Calculated properties

Calculations on RbPt2S3 in R-3m (on the lattice of KPt2S3) with DFT (PBEsol) yield a computed energy gap of 1.14 eV.
With MACE-MPA-0 (machine-learned potential), we obtain for Hf$_2$SrBaO$_6$ in Amm2 a V/N of 14.5 Å³/atom.
With DFT (PBEsol), we obtain for GaSc$_2$N$_3$ in I4/mmm (-3.6% axial strain along [001] at fixed cross-section) (remark: without LO-TO splitting) a top zone-centre optical mode of 733 cm-1.
With DFT (PBEsol), we obtain for ZnNaP in P4/nmm a lowest optical-branch frequency at the BZ center (negative for an imaginary mode) of 113.0 cm-1.
Calculations on Pb$_2$AgAu in Fm-3m with DFT (PBEsol) (remark: without LO-TO splitting) yield a top zone-centre optical mode of 74 cm-1.
With r2SCAN meta-GGA, we obtain for ZnAu$_2$SiH$_8$ in P3m1 (remark: doubtful) a density of electronic states g(E) within roughly 0.4 eV on either side of the Fermi level of 0.130 states/eV per atom.
Calculations on BCT-ZnO with vdW-DF-cx yield a V/N of 12.6 Å³/atom. In the lab, ZnO (P63mc) shows a volume of 11.90 Å³/atom (293 K, diffraction).
Calculations on Al2PBi in P3m1 with PBE+D3 yield a computed energy gap of 0.00 eV.
With MACE-MPA-0 (machine-learned potential), we obtain for ScGa2Al3N6 in P3m1 an E$_{form}$ of -1.15 eV atom⁻¹.
With r2SCAN meta-GGA, we obtain for V$_2$LiO$_4$ in Fd-3m (+0.75% biaxial strain parallel to (001)) a density of electronic states g(E) within roughly 0.4 eV on either side of the Fermi level of 0.342 states/eV per atom, a spin polarization around the Fermi energy of 94.17 %, a maximum spin magnetic moment on a single atom of 1.430 μB, an E$_{strained}$ − E$_{unstrained}$ of 0.566 meV/atom and an average in-plane stress (σ$_{xx}$ + σ$_{yy}$)/2 (tensile > 0) of 1.567 GPa.
With PBE+D3(BJ), we obtain for B2 TlCa (strained +3.38% in shear between [001] and [110]) a computed energy gap of 0.00 eV.
Calculations on ordered InP$_{0.75}$As$_{0.25}$ in Pmm2 with GW (G₀W₀@PBE) yield a computed energy gap of 1.00 eV.
Calculations on ZnMgCd$_4$Se$_2$Te$_4$ in P3m1 with DFT (PBE) yield a computed energy gap of 0.57 eV.
With PBE+D3(BJ), we obtain for Sb$_2$Si$_3$O$_9$ in P6$_3$/m a mass per unit volume of 4.109 g cm⁻³, a nearest-neighbor distance averaged over all atoms of 1.686 Å, a cell parameter a of 6.887 Å, a c lattice constant of 9.283 Å and a mean distance d$_{avg}$ of the 3 nearest atoms from the Sb site of 2.023 Å.
Calculations on Pd$_2$NaO$_3$ in R-3m with MACE-MPA-0 (machine-learned potential) yield an elastic constant C$_{44}$ of 4.18 GPa and a Poisson's ratio (Hill) of 0.365.
With MACE-MPA-0 (machine-learned potential), we obtain for Zr$_2$BiKO$_6$ in I-42m a lowest optical-branch frequency at the BZ center (negative for an imaginary mode) of -134.9 cm-1.
Calculations on Sr$_2$AsH in P4/mmm (-2% biaxial strain parallel to (001)) with DFT (PBE) yield a V/N of 25.8 Å³/atom.
With TPSS, we obtain for AlTaHfC in P6$_3$mc (remark: doubtful: it includes the strain energy of another functional's geometry) an energy per atom referenced to the P-3m1-ordered phase with 0% unlike pairs of -32.49 meV/atom.
Calculations on a sheet of VWSe4 with DFT (PBEsol) yield a work function Φ of 5.38 eV.
With DFT (PBE), we obtain for CdTe a cell parameter a of 6.618 Å, a mass per unit volume of 5.499 g cm⁻³, a nearest-neighbor distance averaged over all atoms of 2.866 Å, a shortest Te–neighbor distance in the first coordination shell of 2.866 Å and a longest Te bond length in the first coordination shell of 2.866 Å. When it is measured, a = 6.482 Å (zincblende, 298 K) and the density is 5.85 g/cm³ (cubic).
With PET-MAD-S 1.6 (machine-learned potential), we obtain for Ru$_2$CuP$_2$I$_2$ in F-43m (+1% axial strain along [111] at fixed cross-section) an E$_{strained}$ − E$_{unstrained}$ of 0.782 meV/atom and a σ (uniaxial, tension positive) of 1.140 GPa.
With DFT (PBE), we obtain for PtZn in P63/mmc (remark: doubtful: it includes the strain energy of another functional's geometry) an E$_{form}$ of -0.27 eV atom⁻¹.
Calculations on ordered Ga$_{0.5}$Al$_{0.5}$As in Cm (ε_[100] = -0.8%, uniaxial) with DFT (PBEsol) yield a longest Al bond length in the first coordination shell of 2.459 Å and an avg. transverse strain ε$_T$ of 0.177 %.
Calculations on RbCsO in F-43m (-0.5% biaxial strain parallel to (001)) with SevenNet-l3i5 (machine-learned potential) yield an E$_{strained}$ − E$_{unstrained}$ of 0.271 meV/atom and an average in-plane stress (σ$_{xx}$ + σ$_{yy}$)/2 (tensile > 0) of -0.299 GPa.
Calculations on ScGaO3 in Cm (-2.4% biaxial strain in the (010) plane) with r2SCAN+D3(BJ) (remark: doubtful) yield a m$_h$* (harmonic average over directions) of 1.958 m_e.
With DFT (PBE), we obtain for LaGe$_2$TaO$_8$ in I-4m2 an electron effective mass of 0.43 m_e.
With DFT-LDA, we obtain for Al$_3$Cd in P-6m2 (remark: doubtful) a density of electronic states g(E) within roughly 0.2 eV on either side of the Fermi level of 0.303 states/eV per atom and an average Fermi velocity of 10.86 10⁵ m/s.
With DFT-LDA, we obtain for CuAgS in Cmcm (remark: doubtful) an isotropic shear modulus μ (Hill approximation) of 19.45 GPa, a VRH-averaged elastic modulus E of 52.91 GPa, a Poisson's ratio (Hill) of 0.360, a polycrystalline longitudinal elastic wave velocity v$_l$ of 3.663 km s⁻¹, a transverse sound velocity v$_t$ of the polycrystalline aggregate of 1.712 km s⁻¹ and a Debye temperature from elastic wave velocities of 223.3 K.
Calculations on Sn$_2$Ag$_2$Ni$_3$Co in Pm with DFT (PBE) yield a magnetic moment of 0.22 μB per atom.
With r2SCAN+D3(BJ), we obtain for MoTe$_4$Br in P-1 an electron effective mass of 0.44 m_e.
Calculations on Zn$_2$MgO$_3$ in Cm with LAK yield an electron effective mass of 0.27 m_e.
Calculations on Ag$_2$SiTeO$_6$ in R3 (+1.2% biaxial strain parallel to (0001)) with MACE-MPA-0 (machine-learned potential) yield an E$_{strained}$ − E$_{unstrained}$ of 3.040 meV/atom and an average in-plane stress (σ$_{xx}$ + σ$_{yy}$)/2 (tensile > 0) of 3.157 GPa.